Q: What does PBEsol give for TaZr5Si4 in P4/m?
A: The electronic DOS in a window of about ±0.2 eV centered on the Fermi energy is 0.624 states/eV per atom.

Task: estimate the WC result for Zn2AgSc in Fm-3m.
Answer: formation energy from the elements -0.32 eV per atom

Q: What does PBEsol give for MnPt3Fe4 in C2/m?
A: The volume is 13.1 Å3/atom.

Q: What does r2SCAN give for Mn2Na3AsO6 in C2/m (with the lattice vectors of Na3Mn2SbO6)?
A: The maximum site-projected spin moment is 4.495 Bohr magnetons.

Task: estimate the PBEsol result for W7Ta in C2/m (ε_[100] = +1.6%, uniaxial).
Answer: calculated E_g 0.00 eV

Q: What does PBEsol+D3(BJ) give for Al4Ga4P5As3 in Pmm2?
A: The orientationally averaged effective hole mass (harmonic average) is 0.241 m_e and the median optical transition energy E_med is 4.337 eV.

Q: What does PBEsol+DMFT give for TaMoC2 in P-6m2 (+4.5% shear strain between [0001] and [11-20])?
A: The maximum PM-phase persistent d-shell moment is 0.086 Bohr magnetons, the largest instantaneous d-shell magnetic moment is 1.706 Bohr magnetons and the ratio of the quasiparticle effective mass to the band mass is 1.024.

Task: estimate the PBEsol result for ZnCd3Se2Te2 in R3m (remark: without LO-TO splitting).
Answer: top zone-centre optical mode 193 cm^-1

Task: estimate the r2SCAN result for BiSnCsBr6 in P-31c.
Answer: CBM effective mass 0.72 m_e

Q: What does MACE-MPA-0 (machine-learned potential) give for Ga2Zn2Sr in P4/nmm?
A: The formation energy from the elements is -0.36 eV per atom.

Q: What does r2SCAN give for CaTaNO2 in P4mm?
A: The CBM effective mass is 0.62 m_e.

Task: estimate the PET-OMat-S+D3(BJ) (machine-learned potential) result for C6H12N2PdS4 in P-1 (-3% (100) biaxial strain) (remark: doubtful: it relaxed to a cell whose proportions differ from the given one's by over 8%).
Answer: volume 10.8 Å3/atom

When Cu2ZnSiS4 (wurtz-stannite, Pmn21) is measured, the smallest direct gap is 3.32 eV (300 K).
Q: What does PBEsol give for Cu2ZnSiS4 in Ama2?
A: The calculated min. direct gap is 1.120 eV.

Q: What does PBEsol give for PbHgTe2 in C2/m (-1.6% biaxial strain in the (010) plane)?
A: The volume is 29.8 Å3/atom.

Q: What does MACE-MPA-0 (machine-learned potential) give for Li5AsO5 in C2/m?
A: The formation energy from the elements is -1.91 eV per atom.

Q: What does r2SCAN give for Au2CaSi2 in I4/mmm?
A: The electronic DOS in a window of about ±0.2 eV centered on the Fermi energy is 0.261 states/eV per atom.

Task: estimate the PBEsol result for CoPdSi in P4/nmm (on the lattice of PdPtSi).
Answer: electronic DOS in a window of about ±0.2 eV centered on the Fermi energy 0.623 states/eV per atom

Experimentally, unstrained Si3N4 (cubic spinel, Fd-3m) has a band gap of 4.8 eV (powder, soft X-ray absorption and emission spectroscopy).
Task: estimate the r2SCAN result for cubic Si3N4 (ε_[110] = +1.6%, uniaxial).
Answer: calculated min. direct gap 3.732 eV

Task: estimate the PBEsol result for BiZnNaSb in I4/mmm.
Answer: bulk elastic modulus 22 GPa

Task: estimate the PBEsol result for PbSnZr6 in Pm-3.
Answer: formation energy from the elements -0.34 eV per atom

Q: What does PBEsol give for Pb2TlKBr6 in R3?
A: The strong-absorption edge at α = 10 × 10⁴ cm⁻¹ is 2.901 eV, the reflectivity R(λ = 589 nm) is 19.02 %, the refractive index at a wavelength of 589 nm is 2.546, the extinction coefficient at 589 nm is 0.001, the refractive index at a wavelength of 193 nm is 1.171 and the extinction coefficient at 193 nm is 1.302.

Task: estimate the PBEsol result for PbCaSn2O6 in P4/mmm.
Answer: volume 13.3 Å3/atom

Q: What does HSE06 give for ZrCdSi2O7 in C2 (ε_[100] = -3%, uniaxial)?
A: The lattice parameter a is 6.608 Å, the unit cell dimension b is 8.719 Å, the length of lattice vector c is 4.788 Å, the density ρ is 4.590 g cm⁻³, the mean nearest-neighbour distance is 1.716 Å and the shortest Cd–neighbor distance in the first coordination shell is 2.207 Å.

Q: What does PBEsol give for vacancy-ordered double perovskite PtCs2I6 (+1.5% (111) biaxial strain)?
A: The CBM effective mass is 0.35 m_e.

Task: estimate the LDA result for Pt7Ti in I4/mmm (remark: doubtful: it includes the strain energy of another functional's geometry).
Answer: formation energy from the elements -0.48 eV per atom

Q: What does PET-OMat-S (machine-learned potential) give for GaZnPd2Y4 in R-3m?
A: The frequency of the lowest Γ-point optical mode (negative values denote imaginary frequencies) is 48.29 cm^-1.

Q: What does r2SCAN give for B2 TiNi in Pm-3m (pressure: 16 GPa)?
A: The reflectivity R(λ = 589 nm) is 25.23 %, the extinction coefficient at 589 nm is 1.264, the refractive index at a wavelength of 193 nm is 0.749 and the extinction coefficient at 193 nm is 2.493.

Task: estimate the sX-LDA result for Ni2CoW2Si4 in P3m1.
Answer: calculated E_g 0.00 eV

Task: estimate the PET-MAD-S 1.6 (machine-learned potential) result for Hg4Mg3Se7 in R3m.
Answer: bulk elastic modulus 47 GPa

Task: estimate the SevenNet-l3i5 (machine-learned potential) result for Cu5Si in C2/m.
Answer: formation energy from the elements -0.05 eV per atom

Task: estimate the r2SCAN result for InB3AsPSb2 in I2_12_12_1.
Answer: formation energy from the elements 0.19 eV per atom

Q: What does r2SCAN give for PbSnRh6 in C2/m (C2/m atomic arrangement)?
A: The density ρ is 12.67 g cm⁻³, the mean nearest-neighbour distance is 2.740 Å, the lattice parameter a is 12.72 Å, the unit cell dimension b is 7.626 Å, the length of lattice vector c is 8.057 Å and the lattice angle β of the conventional cell is 108.4 deg.